Simulation summary

At the WC level, HfNiGe (space group F-43m, cubic) shows an average volume per atom of 16.3 Å³ per atom.
At the PBEsol level, perovskite KMgF3 (space group Pm-3m) (+2.4% biaxial strain in the (001) plane) shows an average volume per atom of 13.2 Å³ per atom. Experiment gives unstrained KMgF3 (Pm-3m) a volume of 12.70 Å³/atom (diffraction).
At the LDA level, CsCl-type rhodium aluminide shows an average volume per atom of 12.9 Å³ per atom.
According to PET-OMat-S (machine-learned potential), Zr3CN (space group R3m, rhombohedral) has an average volume per atom of 15.2 Å³ per atom.
According to PBEsol+D3, NaCl-type indium monophosphide has an average volume per atom of 19.9 Å³ per atom. In the lab, InP (F-43m) shows a volume of 25.41 Å³/atom (diffraction).
According to PBE+D3(BJ), carbon (space group Fd-3m, cubic) has an average volume per atom of 5.7 Å³ per atom. In experiments on C (Fd-3m), the volume is 5.67 Å³/atom (323 K, diffraction).
At the Stillinger-Weber (force field) level, zinc telluride (-1.2% biaxial strain in the (001) plane) shows an average volume per atom of 28.1 Å³ per atom. In experiments on unstrained ZnTe (F-43m), the volume is 28.22 Å³/atom (diffraction).
At the LDA level, SnSi7 (space group P-4m2, tetragonal) shows an average volume per atom of 21.1 Å³ per atom.